{"compound": "InGaZnO4 (amorphous, quench rate = 270 K/ps)", "system": "O atom (bonded to 2 Ga and 1 Zn; 3.70 Å from the defect) at interstitial H (charge -1; as H on metal; nearest metals Ga at 1.8 Å, Zn at 1.8 Å, Zn at 2.0 Å, Ga at 2.7 Å and In at 3.5 Å)", "method": "r2SCAN", "remark": "such values missed their lab check; a learned potential made the glass; usually not the lowest form at this charge", "nuclear quadrupole coupling constant C_Q of ¹⁷O [MHz]": 5.44, "quadrupolar asymmetry parameter ηQ": 0.68}
{"compound": "gas-phase dissociative ionization e⁻ + Mo(MeCp)(CO) → Mo(MeCp) + CO⁺ + 2 e⁻", "method": "PBE0-D3(BJ)//ωB97X-D3(BJ)", "remark": "not checked against measurements; a ground state's spin is unsure", "thermodynamic threshold energy at 0 K [eV]": 16.40}
{"compound": "hydroxylated monoclinic ZrO2(-111), with 4.5 bridging OH per nm²", "system": "reaction SiMe3(NMe2) → SiMe3* + NMe2* (SiMe3(NMe2) = (dimethylamino)trimethylsilane), 1.33 nm² cell, gas at 10 Pa", "method": "transition-state theory on rev-vdW-DF2//r2SCAN+rVV10", "remark": "this method missed its lab check on sticking probabilities; includes a rearrangement of the surface; the product can fall back, so it assumes a further step that takes 1 s; the saddle may be that of another motion; with estimated vibrations", "log10 of the net rate per site in s⁻¹ at 150 °C, for this reaction in the absence of competing ones": -10.0, "log10 of the net rate per site in s⁻¹ at 250 °C, for this reaction in the absence of competing ones": -11.1, "log10 of the net rate per site in s⁻¹ at 350 °C, for this reaction in the absence of competing ones": -11.8, "log10 of the net rate per site in s⁻¹ at 450 °C, for this reaction in the absence of competing ones": -12.4}
{"compound": "(001)-oriented monoclinic HfO2 on amorphous SiO2", "system": "Hf atom (bonded to 1 H at 2.00 Å and 7 O at 2.06 to 2.31 Å; bonded to the added H; 4.1 Å into the monoclinic HfO2 from the interface) at interstitial H (charge -1; 4.5 Å into the monoclinic HfO2 from the interface) in a stack", "method": "HSE06 ΔSCF", "remark": "atoms' shifts narrowly missed their lab check; one small model of the interface; the frozen core made Hf's shifts 21% too large in test molecules", "ΔBE of Hf 4f (reference: mean line inside monoclinic HfO2, defect absent) [eV]": -0.57}
{"compound": "Si(100)-(2×1) bearing one H and one OH per dimer, with the OH groups lined up along one side of the row", "system": "etch step (*Si)2(*SiH)Si(OH) + H2O(g) → (*Si)2Si(OH)2 + *SiH2 (H2O breaking the Si-Si dimer bond), lateral cell area of 1.18 nm²", "method": "transition-state theory on r2SCAN+rVV10", "remark": "this method missed its lab check on barriers", "log10 of the rate per vacant site in s⁻¹ for barrier crossing from the gas phase, 1 Torr and 25 °C": -12.3, "log10 of the rate per vacant site in s⁻¹ for barrier crossing from the gas phase, 1 Torr and 250 °C": -6.4, "log10 of the rate per vacant site in s⁻¹ for barrier crossing from the gas phase, 1 Torr and 600 °C": -3.1, "log10 k (k in s⁻¹) at 25 °C, starting from the adsorbed state": -11.7, "log10 k (k in s⁻¹) at 250 °C, starting from the adsorbed state": -1.6, "log10 k (k in s⁻¹) at 600 °C, starting from the adsorbed state": 3.8}
{"compound": "hydroxylated monoclinic HfO2(-111), with 2.3 terminal OH and 2.3 bridging OH per nm²", "system": "band of the bend of OH bonded to Hf (one mode per cell) at the reacting site before the step O-H* + Hf(OMe)4 → O-Hf(OMe)3* + MeOH, 1.3 nm² cell", "method": "rev-vdW-DF2", "remark": "not checked against measurements", "IIR per cell (E ⊥ surface) [km/mol]": 21}
{"compound": "gaseous Si(iPr)Cl3", "system": "name: trichloro(isopropyl)silane", "method": "binary-encounter-Bethe (BEB) theory on Hartree-Fock orbitals with an ωB97M-V threshold", "remark": "not checked against measurements", "total ionisation cross section σ_ion for 12 eV electrons [Å²]": 0.153, "total ionisation cross section σ_ion for 15 eV electrons [Å²]": 1.57, "total ionisation cross section σ_ion for 20 eV electrons [Å²]": 6.04, "total ionisation cross section σ_ion for 30 eV electrons [Å²]": 12.6, "total ionisation cross section σ_ion for 50 eV electrons [Å²]": 18.0, "total ionisation cross section σ_ion for 70 eV electrons [Å²]": 19.1}
{"compound": "gaseous NHF2", "system": "name: difluoroamine", "method": "ωB97M-V//ωB97X-D3(BJ)", "N 2p AO contribution to the ionized MO (vertical ionization) [%]": 47, "F 2p AO contribution to the ionized MO (vertical ionization) [%]": 39, "N 2s AO contribution to the ionized MO (vertical ionization) [%]": 10, "RMS radius of the orbital vacated by vertical ionization [Å]": 1.2}
{"compound": "SrAl2Ge2", "space_group": "P-3m1", "method": "r2SCAN", "a [Å]": 4.226, "c-axis length [Å]": 7.473, "measured": "a = 4.216, c = 7.443 Å (trigonal CaAl2Si2-type, single crystal, 200 K, single-crystal X-ray diffraction)"}
{"compound": "amorphous Ga2O3", "system": "O atom (bonded to 4 Ga at 1.88 to 2.15 Å), defect-free, quenched sample 3", "method": "r2SCAN with semicore states", "remark": "such values missed their lab check; a learned potential made the glass", "nuclear quadrupole coupling constant C_Q of ¹⁷O [MHz]": 3.10}
{"compound": "a-Al2O3 (7.2 OH/nm²)", "system": "surface O atom (bonded to H and Al, and to Si of the adsorbate; donating an H bond to Cl; 0.5 Å below the adsorbate-free surface's top heavy atom) beside reacted SiMe2Cl2 (split into C2H6ClSi (on O) and Cl (with no bond to the surface)), θ = 0.90 nm⁻²", "method": "r2SCAN+rVV10", "remark": "one small patch, and a learned potential made the glass; the surface is metastable, as it has a lower form; other products may be lower", "O–H bond length [Å]": 1.01, "O–Al bond length [Å]": 1.95, "O–Si bond length to the adsorbate [Å]": 1.70, "H···Cl hydrogen-bond length (as donor) [Å]": 1.97}
{"compound": "P42/nmc Hf0.5Zr0.5O2 containing 6.25 cation% Al, 6.25 cation% Ga and compensating vacancies on 3.12% of O sites", "system": "stress-free, Hf14Zr14Al2Ga2O62 SQS supercell, one configuration", "method": "PBEsol", "remark": "the same calculation in r2SCAN+rVV10 missed its lab check; the tetragonal cell is distorted, and is tetragonal only on average", "average low-frequency dielectric constant at constant strain": 31.4, "lowest principal static dielectric constant at constant strain": 19.9, "intermediate principal value of the clamped static dielectric tensor": 29.5, "largest principal static dielectric constant at fixed strain": 44.7}